Simulation summary

- AlB₃N₄ (C2/m), at 2 GPa: r2SCAN+D3(BJ) theoretical lowest direct band-gap energy E_dir 2.829 eV
- ordered Ba₀.₅Sr₀.₅TiO₃ (Fm3̄m): hybrid DFT (HSE06) theoretical lowest direct band-gap energy E_dir 3.121 eV [expt.: Ba0.5Sr0.5TiO3 (alloy, Pm-3m): smallest direct gap = 3.96 eV (film, optical transmittance)]
- Ba₂SnTiO₆ (Amm2): GW (G0W0 from PBE) theoretical lowest direct band-gap energy E_dir 4.236 eV
- orthorhombic Ba₂In₂O₅, under uniaxial strain of +2% in the [100] direction: HSE06@PBE theoretical lowest direct band-gap energy E_dir 2.195 eV [expt.: Ba2In2O5 (Ima2): optical gap = 2.94 eV (at an unstated temperature, by diffuse reflectance spectroscopy, on a polycrystal)]
- rhombohedral perovskite KNbO₃: hybrid DFT (HSE06) theoretical lowest direct band-gap energy E_dir 4.596 eV
- Cu₂PbO₂ (C2/c), (010) in-plane biaxial strain of -1.5%: SCAN theoretical lowest direct band-gap energy E_dir 0.906 eV [expt.: unstrained Cu2PbO2 (C2/c): band gap = 1.7 eV (powder, optical measurement)]
- ordered SnSe₀.₅Te₀.₅ (C2/m): rev-vdW-DF2 theoretical lowest direct band-gap energy E_dir 0.328 eV
- layered Cs₃Sb₂I₉, (0001) biaxial strain, ε_∥ = +2.4%, ε_⊥ = 0: HSE06@PBE theoretical lowest direct band-gap energy E_dir 2.107 eV
- GeSi5 (C2/m), -4.5% uniaxial strain along [010], other dimensions held: r2SCAN0 theoretical lowest direct band-gap energy E_dir 1.660 eV
- GeBi₄Te₇ (P3̄m1): DFT (LDA) theoretical lowest direct band-gap energy E_dir 0.241 eV [expt.: band gap = 0.21 eV (powder, temperature dependence of resistivity in the intrinsic region)]
- LaY₂LuO₆ (P3m1), +4.5% axial strain along [0001] at fixed cross-section: HSE06@PBE theoretical lowest direct band-gap energy E_dir 5.731 eV
- Y₃InS₃Se₃ (R3m): PBE+D3(BJ) theoretical lowest direct band-gap energy E_dir 1.762 eV